Task: estimate the DFT (PBEsol) result for FeCo8 (I4/mmm) (-1% uniaxial strain along [100]).
Answer: volume per atom 10 A^3/atom

Q: What does HSE06+D3 give for C4H4Cl2HgN2O (P21/c) (at 1.5 GPa)?
A: The volume per atom is 12 A^3/atom.
Experimentally, C4H4Cl2HgN2O (P21/c) at ambient pressure has a volume of 13.60 Å³/atom (295 K, diffraction).